Computed values

## D022 TiAl3
HSEsol results
mean atomic volume: 15 Å³ per atom

## NaCrSi2O6 pyroxene
optB88-vdW results
spin magnetic moment of Cr: 2.35 μB
observed: ordered moment 2.3 μB (for Cr)

## alpha-VIr [Cmmm]
BLYP results
magnetization M: 0.0 μB per atom

## monoclinic Ca5(BO3)3F [Cm], structure from r2SCAN relaxation
LC-ωPBE results
calculated min. direct gap: 11.60 eV